With HSE06, we obtain for RuFeP2 (space group #44) (remark: doubtful: it relaxed to a cell whose proportions differ from the given one's by over 8%) a volume per atom of 12 Å3/atom.
With LDA, we obtain for a 2D form of HfSSe (remark: doubtful) an electron affinity (EA) of 5.2 eV.
With WC, we obtain for CuAl2-type Mo2B a N(E) within ~0.4 eV of EF of 0.661 states/eV per atom.
Calculations on HfTe2 (space group #186) with HSE06 yield a calculated electronic band gap of 0.0 eV.
Calculations on Cr4Fe2AlGa (space group Pmmn) (2 + 2 superlattice) with SevenNet-0 (machine-learned potential) yield a volume per atom of 12 Å3/atom.
Calculations on Sn2Nb3Hf3 (space group #148) (2 + 2 superlattice) with PBEsol yield a ΔEf of -0.2 eV atom⁻¹.
Calculations on Bi2Ga2SeS (space group #8) (1 + 1 superlattice) with rSCAN (remark: doubtful: it includes the strain energy of another functional's geometry) yield a ΔEf of -0.4 eV atom⁻¹.
Calculations on HgAg2Li2Hf (space group #8) with PBEsol yield a N(E) within ~0.4 eV of EF of 0.464 states/eV per atom.
Calculations on TiHfGe4 (space group #38) with PBEsol yield a volume per atom of 17 Å3/atom.
With SevenNet-0 (machine-learned potential), we obtain for WPtRhCo (space group Pma2) (2 + 2 superlattice) a volume per atom of 14 Å3/atom.
Calculations on a 2D form of GaInSe2 (two layers, parallel, Se over Ga) with r2SCAN+D3(BJ) yield an interlayer binding energy of the bilayer of 0.248 J/m².
With PBEsol, we obtain for AgCeGe (space group #186) a volume per atom of 21 Å3/atom. When AgCeGe (P63mc) is measured, the volume is 22.98 Å³/atom (diffraction).
Calculations on RuPSe (space group #14) with mBJ yield a hole effective mass mh* harmonically averaged over directions of 0.625 m0.
Calculations on Cd4CoCu3 (space group P4/mmm) with r2SCAN yield a N(E) within ~0.4 eV of EF of 0.309 states/eV per atom, a spin polarization ratio near the Fermi energy of -18.22 % and a highest spin moment of any atom of 1.827 Bohr magnetons.
Calculations on Pb2SeS (space group P-3m1) (3 + 3 superlattice) with HSE06 yield a volume per atom of 28 Å3/atom.
Calculations on NiCoPtIr3 (space group #6) (1 + 1 superlattice) with PBEsol yield a net magnetic moment μ of 0.5 Bohr magnetons per atom.
With PBEsol, we obtain for Er2B3C2 (space group #65) a ΔEf of -0.5 eV atom⁻¹.
With PET-MAD-S 1.6 (machine-learned potential), we obtain for InAuCuZr3 (space group #123) (1 + 1 superlattice) a G_Hill of 32.28 GPa, an E_Hill of 87.20 GPa, an elastic tensor component C11 of 130.8 GPa, an elastic tensor component C12 of 71.15 GPa, an elastic tensor component C13 of 86.50 GPa and an elastic tensor component C33 of 127.3 GPa.
With r2SCAN, we obtain for Ru2ZrSi2 (space group #139) a N(E) within ~0.4 eV of EF of 0.388 states/eV per atom.
With rVV10, we obtain for PtNiO4 (space group #164) (4 + 4 superlattice) a ΔEf of -0.7 eV atom⁻¹.
Calculations on PdNiCo2Si4 (space group #1) (2 + 2 superlattice) with r2SCAN yield a mass per unit volume of 7.125 g cm⁻³, an average nearest-neighbor distance ⟨dNN⟩ of 2.335 Å, an a-axis length of 4.510 Å, a b lattice parameter of 4.516 Å, a length of lattice vector c of 9.050 Å and a mean nearest-neighbour (NN) distance of nickel for a coordination number of 13 of 2.564 Å.
Calculations on W3Mo3Ta2 (space group #59) (2 + 2 superlattice) with r2SCAN yield a volume per atom of 16 Å3/atom.
Calculations on BiPdCs2Sb (space group #12) (2 + 2 superlattice) with AM05 (remark: doubtful: it includes the strain energy of another functional's geometry) yield a ΔEf of -0.5 eV atom⁻¹.
Calculations on Cr2Ti (space group #227) with MS-B86bl yield a volume per atom of 13 Å3/atom. In the lab, Cr2Ti (P63/mmc) shows a volume of 14.05 Å³/atom (diffraction).
With PET-OMat-S (machine-learned potential), we obtain for ZnPt2Ni (space group #123) a ΔEf of -0.3 eV atom⁻¹.
With LDA, we obtain for Ni6PtMn (space group #123) (1 + 1 superlattice) a N(E) within ~0.4 eV of EF of 1.567 states/eV per atom, a spin polarization ratio near the Fermi energy of -2.29 %, a G_Hill of 104.0 GPa, an E_Hill of 271.6 GPa, a highest spin moment of any atom of 2.612 Bohr magnetons and an E_MAE (easy axis > 0) of -0.108 meV/atom.
Calculations on Cu2PtAg (space group #13) (2 + 2 superlattice) with PET-OMat-S (machine-learned potential) yield a bulk modulus B0 of 144 GPa.
With PBEsol, we obtain for Cd5Ag (space group #123) a volume per atom of 20 Å3/atom.
With HSE06, we obtain for Y2Si3Ge3 (space group #12) (2 + 2 superlattice) a volume per atom of 20 Å3/atom.
With WC, we obtain for AlPtCoTi (space group #51) (remark: doubtful: the average over energy may be far from the value at the Fermi level itself, and can even change the other way) a N(E) within ~0.4 eV of EF of 0.762 states/eV per atom.
Calculations on Cu2CeLaSi2 (space group #187) (2 + 2 superlattice) with MACE-MPA-0 (machine-learned potential) yield a bulk modulus B0 of 69 GPa.
Calculations on Pd3Pt4Fe (space group #139) with r2SCAN yield a N(E) within ~0.4 eV of EF of 0.850 states/eV per atom, a spin polarization ratio near the Fermi energy of -19.48 % and a highest spin moment of any atom of 3.458 Bohr magnetons.